Simulation summary

| Compound | Symmetry | System | Theory | Calculated direct gap Eg,dir [eV] | lab value |
|---|---|---|---|---|---|
| orthorhombic GeS | Pnma | -2.4% biaxial strain in the (100) plane | revPBE | 0.761 | unstrained GeS (Pnma): smallest direct gap 1.6 eV (single crystal, room-temperature absorption) |
| barium tin oxide (BaSnO₃) | Pm3̄m, #221 | 8 GPa | GW (G0W0@PBE) | 3.348 | BaSnO3 (cubic perovskite, Pm-3m) at ambient pressure: smallest direct gap 3.1 eV (single crystal, optical transmission) |
| cubic AlP | - | - | GW (G0W0@PBE) | 3.932 | smallest direct gap 3.6 eV (298 K, at zone centre) |
| ordered Cd₀.₅Zn₀.₅S₀.₅Se₀.₅ | P3m1, #156 | under +3.38% shear between [0001] and [112̄0] | HSE06@PBE | 1.409 | Cd0.5Zn0.5S0.5Se0.5 (wurtzite, P63mc): band gap 2.45 eV (film, 300 K, optical transmission) |